Computed values

1. InGa4N5 (I-4): PBEsol mean atomic volume 12.1 Å^3/atom
2. WSSe (P-6m2): PBE+D3(BJ) mean atomic volume 18.5 Å^3/atom
3. β-Si3N4 (P63/m): MACE-MPA-0+D3(BJ) (machine-learned potential) formation energy from the elements -1.29 eV per atom; vs experiment: formation enthalpy -828 kJ/mol (powder, 298.15 K, fluorine combustion calorimetry)
4. ThAsSe (P4/nmm): SevenNet-l3i5 (machine-learned potential) (remark: without LO-TO splitting) maximum zone-center phonon frequency (no LO-TO splitting) 177 cm^-1
5. rutile-type SiO2: rigid-ion Morse (force field) (remark: doubtful) relative total energy (Ima2 phase taken as zero) 129.5 meV atom⁻¹
6. BaSrHfZrO6 (Pmmm): PBE CBM effective mass 0.51 m_e
7. Sc2Ge2Te5 (P-3m1), biaxial ε∥ = -1.5%, (0001) plane: rev-vdW-DF2 strain energy 3.609 meV atom⁻¹, ⟨σ∥⟩ (tension positive) -1.308 GPa
8. WMo3O12, free-standing 2D crystal, under an in-plane biaxial strain of +2%: HSE06@PBE computed VBM–CBM gap 3.47 eV
9. Heusler Co2MnSi: PBEsol (remark: doubtful) average DOS within approximately ±0.2 eV of the Fermi level 0.294 states/eV per atom, shear modulus (VRH average) 118.1 GPa, VRH-averaged elastic modulus E 305.4 GPa, C11 347.4 GPa, C12 195.7 GPa, polycrystalline Poisson's ratio ν (Hill average) 0.293
10. B2NAs (P-6m2): optB88-vdW formation energy from the elements 0.64 eV per atom
11. Ta2NbN3 (P-6), biaxial ε∥ = -2%, (10-10) plane: revTPSS (remark: doubtful: the average over energy may be far from the value at the Fermi level itself, and can even change the other way) average DOS within approximately ±0.2 eV of the Fermi level 0.102 states/eV per atom
12. CuMnO3 (R-3): r2SCAN net magnetic moment μ 0.40 μB/atom
13. Zr2VNb2N5 (R3m): WC formation energy from the elements -1.67 eV per atom
14. cubic perovskite BaTiO3: GW (G0W0@PBE) computed VBM–CBM gap 3.06 eV; vs experiment: band gap 3.41 eV (thermal gap from high-temperature equilibrium conductivity (above 600 C), conductivity minimum vs PO2)
15. NaCl-type GaN, under biaxial strain of -4.5% in the (001) plane, other dimensions fixed: HSE06@PBE (remark: doubtful: the step to a band edge, which was taken from another method's bands, may not hold here) computed VBM–CBM gap 1.89 eV; vs experiment: unstrained GaN (phase not stated): band gap 3.27 eV (direct, Γ point, cubic form implied by X and L points)
16. W3MoS8 (P-6m2), under 3 GPa pressure: PBE+D3(BJ) a 3.128 angstrom, unit-cell edge length c 23.50 angstrom, density 7.539 g/cm3, mean NN distance 2.396 angstrom, shortest S nearest-neighbour distance 2.390 angstrom, longest center-to-vertex distance in the S coordination polyhedron 2.398 angstrom
17. PbHfO3 (R3m), +2% biaxial strain in the (0001) plane: PBE a 5.997 angstrom, unit-cell edge length c 7.205 angstrom, density 9.628 g/cm3, mean NN distance 2.139 angstrom, shortest O nearest-neighbour distance 2.055 angstrom, longest center-to-vertex distance in the O coordination polyhedron 2.181 angstrom
18. WTa3Se4Te4 (P3m1), +0.5% uniaxial strain along [0001]: rVV10 a 3.571 angstrom, unit-cell edge length c 27.45 angstrom, density 8.505 g/cm3, mean NN distance 2.706 angstrom, shortest Ta nearest-neighbour distance 2.626 angstrom, longest center-to-vertex distance in the Ta coordination polyhedron 2.830 angstrom
19. Ge2Sn (I-4m2): GFN1-xTB (tight binding) mean atomic volume 26.8 Å^3/atom
20. Ca2AsCl (P3m1), biaxial ε∥ = +1.5%, (0001) plane: PBEsol out-of-plane strain ε⊥ for the (0001) orientation -1.047 %
21. RuNi (Pm-3m): PBE density 10.70 g/cm3, mean NN distance 2.525 angstrom, a 2.916 angstrom, d_min(Ru–any atom) 2.525 angstrom
22. Cd2Zn3Se5 (R3m): LDA computed VBM–CBM gap 0.61 eV
23. W2Sn2S5Te3 (P3m1), biaxial ε∥ = -0.5%, (0001) plane: r2SCAN+D3(BJ) a 3.356 angstrom, unit-cell edge length c 27.78 angstrom, density 7.037 g/cm3, mean NN distance 2.688 angstrom, shortest Te nearest-neighbour distance 2.709 angstrom, longest center-to-vertex distance in the Te coordination polyhedron 3.828 angstrom
24. Ba2ZrSnO6 (P4/mmm): rigid-ion Morse (force field) (remark: without LO-TO splitting) maximum zone-center phonon frequency (no LO-TO splitting) 846 cm^-1
25. MgCaZnO3 (P3m1): PBEsol formation energy from the elements -2.23 eV per atom
26. CsSnBr3 (Pm-3m), in the unit cell of CsSnI3: r2SCAN K0 7 GPa
27. TaCrN2 (P4/mmm): PET-OMat-S (machine-learned potential) lowest optical phonon frequency at Γ (imaginary shown as negative) -113.7 cm^-1
28. In3GaAlP5 (R3m): r2SCAN formation energy from the elements -0.44 eV per atom
29. Hf2Si3C5 (P3m1), +3% biaxial strain in the (11-20) plane: PBEsol (remark: doubtful) mean electronic dielectric constant ε∞ 11.18, directionally averaged long-wavelength refractive index 3.343
30. TaWS4, free-standing 2D crystal, uniaxially strained by +4.5% along a shortest lattice vector, transverse dimensions unchanged: PW91 work function Φ 5.93 eV
31. WSiC2 (P63mc): r2SCAN mean atomic volume 11.6 Å^3/atom
32. C54 TiSi2 (Fddd), uniaxial strain ε = -2% along [001]: PET-OMAD-S (machine-learned potential) mean atomic volume 13.6 Å^3/atom; vs experiment: unstrained TiSi2 (Fddd): volume 14.14 Å³/atom (diffraction)